DFT results

Calculations on FeCo2Rh (I4/mmm) with PET-OMat-S (machine-learned potential) yield a volume of 12 Å³/atom.
With r²SCAN, we obtain for monoclinic Cd₃Zn₃S₂Se₄ (Cm) a volume of 25 Å³/atom.
Calculations on rhombohedral Sb₂Se₂Te (R3̄m) with PBEsol+D3(BJ) yield a volume of 27 Å³/atom. In experiments on Sb2Se2Te (R3m), the volume is 28.79 Å³/atom (diffraction).
Calculations on rhombohedral Mg₂Cd₃S₂Te₃ (R3m) with MACE-MPA-0 (machine-learned potential) yield a volume of 31 Å³/atom.
Calculations on In3GaSe3S (Cm) with r2SCAN+D3(BJ) yield a volume of 27 Å³/atom.
With BEEF-vdW, we obtain for trigonal In₂TeSe (P3m1) a volume of 36 Å³/atom.
With HSE06, we obtain for CdHg3MgTe5 (R3m) (at 3 GPa) a volume of 33 Å³/atom.
Calculations on tetragonal WNi₄Al₃ intermetallic (I4/mmm) (uniaxial strain ε = -2% along [001]) with r²SCAN yield a volume of 12 Å³/atom.
Calculations on orthorhombic La₂CoFeSi₄ (lanthanum cobalt iron silicide) (Amm2) with PET-OMat-S (machine-learned potential) yield a volume of 18 Å³/atom.
With MACE-MPA-0 (machine-learned potential), we obtain for monoclinic Y₃Al₃Ta₂O₁₄ (yttrium aluminum tantalum oxide) (C2) a volume of 14 Å³/atom.
Calculations on rhombohedral Y₂Ru₃Cu intermetallic (R3̄m) with PET-OMat-S (machine-learned potential) yield a volume of 18 Å³/atom.
With r²SCAN, we obtain for trigonal CsRbCaFeH₆ (P3m1) a volume of 19 Å³/atom.
With HSE06, we obtain for tetragonal ZrSiS₄ (I4₁/amd) (pressurized to 1 GPa) a volume of 21 Å³/atom.
With HSE06, we obtain for Zr₂GeC MAX phase (+0.75% biaxial strain parallel to (0001)) a volume of 17 Å³/atom.
With GGA-PBEsol, we obtain for BaCo3O4 (Cmmm) a volume of 14 Å³/atom.
With r²SCAN, we obtain for rhombohedral LaYO₃ (lanthanum yttrium oxide) (R3̄) (ordered R3̄ structure with 56% unlike-atom pairs) a volume of 16 Å³/atom.